Calculated properties

DFT-PBEsol gives Mg3HfSe2Br6 (space group P21/c) a D_calc of 4.431 g/cm^3, a mean nearest-neighbour distance of 2.565 Å, an a-axis lattice constant of 6.469 Å, a cell parameter along the b axis of 7.712 Å, a lattice constant c of 13.35 Å and an interaxial angle β in the conventional cell of 90.02 deg.
PBEsol+D3(BJ) predicts that hexagonal LaFCl2 (space group P63/mmc) (remark: doubtful: it relaxed to a cell whose proportions differ from the given one's by over 8%) has a formation energy of -3.35 eV/atom.
SCAN predicts that trigonal RaMnTeO6 (space group P312) has a conduction-band effective mass of 0.95 m_0.
DFT (r2SCAN) predicts that SrCoPdO6 (space group P-31m) (+1% uniaxial strain along [0001]) (remark: doubtful) has an energy difference ΔE with respect to the unstrained lattice of 0.249 meV per atom.
DFT (r2SCAN) gives monoclinic Sc2Ga4AlInO12 (space group C2) (+2% uniaxial deformation along [100]) an atomic volume of 11.5 A^3/atom.
DFT (r2SCAN) gives tetragonal Fe5Co2Ni (space group P42/mmc) an electronic density of states near the Fermi level (within about 0.4 eV) of 0.566 states/eV per atom, an electron spin polarization in an energy window around EF of -54.40 % and a largest single-site spin moment (m_max) of 2.935 Bohr magnetons.
PET-OMat-S (machine-learned potential) gives WFe5 (space group P-62m) a lowest zone-center optical phonon frequency (negative if imaginary) of 129.3 cm^-1.
DFT-PBEsol gives cubic K2TaBr6 (space group Fm-3m) a Poisson's ratio (Voigt–Reuss–Hill average) of 0.288, a longitudinal wave velocity of the polycrystalline aggregate of 2.370 km/s, a polycrystalline shear wave velocity of 1.292 km/s and a Debye temperature from elastic constants of 137.1 K.
DFT (r2SCAN) predicts that monoclinic As4Al2NSb5 (space group Pm) (cell parameters taken from In4Al2NSb5) has an electronic density of states near the Fermi level (within about 0.4 eV) of 0.350 states/eV per atom.
r2SCAN-L gives trigonal SrScAg2Ga2 (space group P-3m1) (uniaxially strained by +2.25% along [0001], zero transverse strain) an electronic density of states near the Fermi level (within about 0.2 eV) of 0.530 states/eV per atom, an energy difference ΔE with respect to the unstrained lattice of 2.269 meV per atom and an applied uniaxial stress (σ > 0 for tension) of 1.682 GPa.
Stillinger-Weber (force field) predicts that HgZn4SSe4 (space group R3m) has a compression modulus of 65 GPa.
SevenNet-l3i5 (machine-learned potential) predicts that trigonal Mn5S6 (space group P-31c) (remark: not the ground state; without LO-TO splitting) has a top zone-centre optical mode of 298 cm^-1.
EAM (force field) predicts that monoclinic Co2PtCu8 (space group C2/m) has an atomic volume of 11.6 A^3/atom.
MACE-MPA-0 (machine-learned potential) gives orthorhombic TiPdGe (space group Pnma) (biaxial ε∥ = -1%, (100) plane) an atomic volume of 15.6 A^3/atom. When unstrained TiPdGe (P-62m) is measured, the volume is 15.52 Å³/atom (293 K, diffraction).
DFT-PBEsol predicts that wurtzite CdS (space group P63mc) (+1% biaxial strain in the (10-10) plane) (remark: without LO-TO splitting) has a top zone-centre optical mode of 292 cm^-1. Measurements on CdS (F-43m) find a highest zone-centre phonon of 246 cm⁻¹ (film, 4.1 nm, 100 K, in situ resonant Raman).
MACE-MPA-0 (machine-learned potential) predicts that hexagonal CoB (space group P63/mmc) has a lowest zone-center optical phonon frequency (negative if imaginary) of 239.3 cm^-1.
hybrid DFT (HSE06) gives orthorhombic Lu2S3 (space group Fddd) a strong optical absorption onset E_onset at 10 μm⁻¹ of 3.608 eV, a 589 nm reflectivity of 18.68 %, an index of refraction n for 589 nm light of 2.523, an extinction coefficient k at 589 nm of 0.000 and an index of refraction n for 193 nm light of 2.560.
LAK gives h-WO3 (space group P6/mmm) a conduction-band effective mass of 0.31 m_0. In the lab, WO3 (P21/c) shows an electron mass of 0.9 m_e (298 K, approximate value).
rev-vdW-DF2 gives monoclinic Sn2CdO3 (space group P21/m) a formation energy of -1.25 eV/atom.
PET-OMAD-S (machine-learned potential) gives luzonite Cu3AsS4 a c44 of 41.65 GPa, a Poisson's ratio (Voigt–Reuss–Hill average) of 0.343, a longitudinal wave velocity of the polycrystalline aggregate of 5.122 km/s, a polycrystalline shear wave velocity of 2.503 km/s and a Debye temperature from elastic constants of 320.7 K. Experimentally, Cu3AsS4 (phase not stated) has a longitudinal speed of sound of 5.5 km/s (298 K, ultrasound) and a transverse speed of sound of 3.3 km/s (298 K, ultrasound).
DFT (r2SCAN) predicts that HfPtGe (space group P-62m) has an atomic volume of 16.9 A^3/atom.
DFT-PBEsol gives orthorhombic Mg2RuPdZn (space group Imm2) an atomic volume of 16.6 A^3/atom.
SevenNet-l3i5 (machine-learned potential) gives Ba2MgN6Si6O6 (space group R-3) (remark: without LO-TO splitting) a top zone-centre optical mode of 1114 cm^-1.
DFT (r2SCAN) predicts that Sc2Hf5ZrN8 (space group I4/mmm) (-1% biaxial strain in the (110) plane) has an atomic volume of 11.3 A^3/atom.
DFT-PBEsol predicts that tetragonal TaFe6Ga (space group P4/mmm) (-1.5% uniaxial deformation along [001]) has a computed electronic band gap of 0.00 eV.
hybrid DFT (HSE06) gives CaPt2GaSi (space group P4/nmm) (remark: doubtful: it includes the strain energy of another functional's geometry) a formation energy of -1.02 eV/atom.
OFR2 gives V2Pd3Pt3 (space group Fmmm) an atomic volume of 14.4 A^3/atom.
DFT (r2SCAN) gives rhombohedral RbMg2Zn2Bi3 (space group R-3m) an atomic volume of 31.1 A^3/atom.
DFT-PBEsol gives tetragonal Sr2MgPd4Sb3 (space group P-4m2) (biaxial ε∥ = +1.2%, (100) plane) a computed electronic band gap of 0.00 eV.
PBEsol+SOC predicts that HgCoC4N4Se4 (space group I-4) has a magnetic moment of 0.21 Bohr magnetons per atom.
PET-OMat-S (machine-learned potential) predicts that Mn2Ru3Pt2Ni3 (space group P4/mmm) has an atomic volume of 13.3 A^3/atom.
DFT-PBEsol predicts that tetragonal NaBeBi (space group P4/nmm) has a directional harmonic mean hole mass ⟨1/mh*⟩⁻¹ of 0.096 m_0.